Calculated properties

Experiment gives GaN (P63mc) a volume of 11.52 Å³/atom (diffraction). According to PBEsol+D3(BJ), wurtzite GaN (P63mc) has an atomic volume of 11.3 A^3/atom. In the lab, unstrained NiSi (Pnma) shows a band gap of 0 eV (metallic, no gap). According to DFT-PBEsol, NiSi (Pmmn) (-0.75% uniaxial strain along [100]) has a computed energy gap of 0.00 eV.